Compound  Symmetry  Case  Method  Remark  Result  expt.
MgCd6HgTe8  P1  neutral Cd vacancy (site 1 of 6), 32-atom cell  r2SCAN  -  calculated largest spacing between adjacent energy levels near the Fermi level 1.075 eV; calculated E_LUMO − E_HOMO 0.000 eV  -
monoclinic ordered SiS₁.₅Se₀.₅  #8  O substitutional on S (OS) (site 1 of 3), 16.7% O-doped  HSE06+D3  -  calculated largest spacing between adjacent energy levels near the Fermi level 4.021 eV; calculated E_LUMO − E_HOMO 4.021 eV  -
monoclinic SnHfS₂Se₂  #5  -  HSE06  -  calculated largest spacing between adjacent energy levels near the Fermi level 0.723 eV; calculated E_LUMO − E_HOMO 0.723 eV  -
orthorhombic Li₂BF₅  #70  Ge substitutional on B (GeB), 1/4 substitution  PBEsol+D3  -  calculated largest spacing between adjacent energy levels near the Fermi level 4.252 eV; calculated E_LUMO − E_HOMO 1.004 eV  -
orthorhombic K₂H₂AlOF₅  #63  Pb substitutional on Al (PbAl), 1/4 substitution  HSE06  -  calculated largest spacing between adjacent energy levels near the Fermi level 4.212 eV; calculated E_LUMO − E_HOMO 1.560 eV; net spin magnetization integrated over the cell 1 Bohr magnetons; largest on-site spin moment 0.244 Bohr magnetons  -
rocksaline MoMgN₂  -  Hf substitutional on Mo (HfMo), 5.56% Hf-doped  HSE06  -  calculated largest spacing between adjacent energy levels near the Fermi level 0.741 eV; calculated E_LUMO − E_HOMO 0.000 eV  -
Ag4Te11SI4  P1  close pair  SOGGA  -  calculated largest spacing between adjacent energy levels near the Fermi level 1.097 eV; calculated E_LUMO − E_HOMO 1.097 eV  -
In4AlP4As  Imm2  -  r2SCAN  -  calculated largest spacing between adjacent energy levels near the Fermi level 1.209 eV; calculated E_LUMO − E_HOMO 1.209 eV  -
Sr2CaI6  -  neutral I vacancy (next to 3 Sr) in a sheet, 45-atom cell  HSE06  -  calculated largest spacing between adjacent energy levels near the Fermi level 3.298 eV; calculated E_LUMO − E_HOMO 1.484 eV; net spin magnetization integrated over the cell 1 Bohr magnetons; largest on-site spin moment 0.068 Bohr magnetons  -
rhombohedral ScMg₂SbO₆  #146  neutral O vacancy defect (VO) (site 2 of 2), supercell of 40 atoms  PBEsol  -  calculated largest spacing between adjacent energy levels near the Fermi level 1.883 eV; calculated E_LUMO − E_HOMO 1.883 eV  -
cubic K2SiH6  Fm-3m  O substituting for H, 1 in 24  r2SCAN  doubtful: the moment doesn't fit the electron count, so bands are partly filled on this k-mesh  calculated largest spacing between adjacent energy levels near the Fermi level 2.671 eV; calculated E_LUMO − E_HOMO 0.000 eV  -
monoclinic CdAg₄Ge₂S₇  #9  -  HSE06  -  calculated largest spacing between adjacent energy levels near the Fermi level 1.857 eV; calculated E_LUMO − E_HOMO 1.857 eV  -
orthorhombic francium cadmium telluride Fr₂CdTe₂  #72  Sb substitutional on Te (SbTe), 1/12 substitution  HSE06  -  calculated largest spacing between adjacent energy levels near the Fermi level 1.109 eV; calculated E_LUMO − E_HOMO 1.109 eV; net spin magnetization integrated over the cell 1 Bohr magnetons; largest on-site spin moment 0.436 Bohr magnetons  -
orthorhombic niobium vanadium oxide NbVO₅  #62  -  PBEsol0  -  calculated largest spacing between adjacent energy levels near the Fermi level 4.102 eV; calculated E_LUMO − E_HOMO 4.102 eV  -
monoclinic WCl₃Br  #12  I substitutional on Cl (ICl) (2-fold site), 16.7% I-doped  HSE06+D3(BJ)  -  calculated largest spacing between adjacent energy levels near the Fermi level 0.939 eV; calculated E_LUMO − E_HOMO 0.876 eV  -
orthorhombic BiCd₂AsO₆  #36  -  MGGAC  -  calculated largest spacing between adjacent energy levels near the Fermi level 3.046 eV; calculated E_LUMO − E_HOMO 3.046 eV  -
Sc7NiI12  R-3  neutral Sc interstitial, 40-atom cell  B1WC  doubtful: the cells may be in different spin or electronic states, so their differences needn't come from the stated change  calculated largest spacing between adjacent energy levels near the Fermi level 0.836 eV; calculated E_LUMO − E_HOMO 0.836 eV; net spin magnetization integrated over the cell 1 Bohr magnetons  -
rhombohedral indium telluride In₇Te₁₀  #155  Sn substitutional on In (SnIn) (site 1 of 3), 1/14 substitution  WC  -  calculated largest spacing between adjacent energy levels near the Fermi level 0.658 eV; calculated E_LUMO − E_HOMO 0.000 eV  -
CaOCl  -  neutral Cl vacancy defect (VCl) in a sheet, supercell of 24 atoms  HSE06  -  calculated largest spacing between adjacent energy levels near the Fermi level 3.191 eV; calculated E_LUMO − E_HOMO 3.191 eV; net spin magnetization integrated over the cell 1 Bohr magnetons; largest on-site spin moment 0.505 Bohr magnetons  -
trigonal ZrSrTeO₆  #149  -  PBEsol  -  calculated largest spacing between adjacent energy levels near the Fermi level 2.732 eV; calculated E_LUMO − E_HOMO 2.732 eV  -
tetragonal tantalum cobalt antimonide Ta₄Co₅Sb₅  #82  -  HSE06  -  calculated largest spacing between adjacent energy levels near the Fermi level 1.522 eV; calculated E_LUMO − E_HOMO 1.522 eV  -
Ba3NiO4  R-3c  Se substituting for Ni, 1 in 4  revPBE0  -  calculated largest spacing between adjacent energy levels near the Fermi level 4.166 eV; calculated E_LUMO − E_HOMO 4.166 eV; net spin magnetization integrated over the cell 6 Bohr magnetons; largest on-site spin moment 1.555 Bohr magnetons  -
tetragonal potassium magnesium tin telluride K₂MgSnTe₄  #121  Sr substitutional on K (SrK), 1/8 substitution  mBJ  -  calculated largest spacing between adjacent energy levels near the Fermi level 1.213 eV; calculated E_LUMO − E_HOMO 0.000 eV  -
Al4Sb3P  P-43m  Te substituting for Sb, 1 in 24  r2SCAN+D4  -  calculated largest spacing between adjacent energy levels near the Fermi level 1.200 eV; calculated E_LUMO − E_HOMO 0.000 eV  -
monoclinic PtSn₄S₈Se₂  #8  P substitutional on Se (PSe) (site 2 of 2), 1/4 substitution  LDA  -  calculated largest spacing between adjacent energy levels near the Fermi level 0.609 eV; calculated E_LUMO − E_HOMO 0.000 eV  -
HfTiSSe3  -  Ga substituting for Ti in a sheet, 1 in 6  HSE06  -  calculated largest spacing between adjacent energy levels near the Fermi level 0.893 eV; calculated E_LUMO − E_HOMO 0.000 eV  -
monoclinic yttrium scandium oxide Y₂Sc₄O₉  #8  Ti substitutional on Sc (TiSc) (site 3 of 4), 1/8 substitution  HSE06  -  calculated largest spacing between adjacent energy levels near the Fermi level 2.678 eV; calculated E_LUMO − E_HOMO 2.449 eV; net spin magnetization integrated over the cell 1 Bohr magnetons; largest on-site spin moment 0.719 Bohr magnetons  -
rhombohedral thallium copper bismuth chloride TlCu₂BiCl₆  #148  Sn substitutional on Bi (SnBi), 1/4 substitution  r2SCAN  -  calculated largest spacing between adjacent energy levels near the Fermi level 1.968 eV; calculated E_LUMO − E_HOMO 0.000 eV  -
trigonal indium tin vanadium bromide InSnVBr₆  #149  Cd substitutional on In (Cd(In)), 1/6 substitution  r2SCAN50  -  calculated largest spacing between adjacent energy levels near the Fermi level 2.259 eV; net spin magnetization integrated over the cell 13 Bohr magnetons; largest on-site spin moment 2.654 Bohr magnetons  -
orthorhombic B5N3P2  No. 44  substitutional Zn on the B site (next to 4 N), 1 in 35  GFN1-xTB (tight binding)  -  calculated largest spacing between adjacent energy levels near the Fermi level 1.811 eV; calculated E_LUMO − E_HOMO 0.000 eV  -
In2TeS  -  Se substituting for S in a sheet, 1 in 9  r2SCAN+rVV10  -  calculated largest spacing between adjacent energy levels near the Fermi level 1.292 eV; calculated E_LUMO − E_HOMO 1.292 eV  -
tetragonal silver tetraiodomercurate  -  neutral Ag vacancy defect (VAg) (site 2 of 2), supercell of 35 atoms  HSE06  doubtful: the run may have ended in a false, metastable or unconverged electronic or spin state  calculated largest spacing between adjacent energy levels near the Fermi level 2.226 eV  Ag2HgI4 (I-4): band gap = 2.45 eV (nanostructure, diffuse reflectance)